Al3GaSb4 (P-43m) by LDA -> volume 28.2 Å^3/atom
anti-CdI2-type Ag2F by PBEsol -> volume 14.4 Å^3/atom; vs expt.: volume 14.56 Å³/atom (diffraction)
cubic Ca2Si by PET-MAD-S 1.6 (machine-learned potential) -> volume 30.5 Å^3/atom
cubic Li2PtAl (F-43m) by rSCAN -> volume 13.7 Å^3/atom; vs expt.: volume 13.47 Å³/atom (diffraction)
tetragonal GaBAs2 (P-4m2) by PBE+D4 -> volume 17.8 Å^3/atom
cubic AlSb (F-43m) by PBEsol -> volume 29.2 Å^3/atom; vs expt.: volume 28.86 Å³/atom (diffraction)
Au2CuAl (I-4m2) by LDA -> volume 14.6 Å^3/atom
rhombohedral Ca2N (R-3m) by LDA -> volume 22.2 Å^3/atom; vs expt.: volume 24.02 Å³/atom (298 K, diffraction)
trigonal CaMg2As2 (P-3m1) by PET-MAD-S 1.6 (machine-learned potential) -> volume 23.3 Å^3/atom; vs expt.: volume 23.26 Å³/atom (diffraction)
C15 CaPd2 by PBE -> volume 19.2 Å^3/atom
tetragonal Ru2TiAl (P4/mmm) by MACE-MPA-0 (machine-learned potential) -> volume 14.1 Å^3/atom
AlHfCN (R3m) by PBEsol -> volume 10.6 Å^3/atom
cubic ordered Mg0.25Zn0.75O (P-43m) by SevenNet-l3i5 (machine-learned potential) -> volume 12.4 Å^3/atom
rock-salt HfN, (110)-plane biaxial strain: -1.2% by PBEsol -> volume 11.2 Å^3/atom; vs expt.: unstrained HfN (Fm-3m): volume 11.53 Å³/atom (diffraction)
rhombohedral K4ZnAs2 (R-3m), at a pressure of 1 GPa by SevenNet-0 (machine-learned potential) -> volume 35.0 Å^3/atom; vs expt.: K4ZnAs2 (R-3m) at ambient pressure: volume 36.67 Å³/atom (293 K, diffraction)
C49 HfSi2 by PBEsol -> volume 15.9 Å^3/atom; vs expt.: volume 16.23 Å³/atom (diffraction)
zinc-blende GaSb (F-43m), ε_[001] = +2%, uniaxial by r²SCAN+rVV10 -> volume 28.7 Å^3/atom
trigonal RuRh (P-3m1) by optB88-vdW -> volume 14.1 Å^3/atom
hexagonal ordered MoAs0.5P0.5 (P-6m2) by PBEsol+SOC -> volume 14.9 Å^3/atom
OsO2 (P42/mnm) by PBEsol -> volume 10.6 Å^3/atom; vs expt.: volume 10.75 Å³/atom (diffraction)
NaI (Fm-3m) by PBE -> volume 34.6 Å^3/atom; vs expt.: volume 33.90 Å³/atom (diffraction)
rhombohedral NaInO2 (R-3m), ε_[0001] = +1%, uniaxial by PBEsol -> volume 12.5 Å^3/atom
B2 MgY, ε_[110] = +1.6%, uniaxial by PBEsol -> volume 26.7 Å^3/atom; vs expt.: unstrained MgY (Pm-3m): volume 27.65 Å³/atom (diffraction)
trigonal TaMoCN (P3m1) by PBEsol -> volume 10.5 Å^3/atom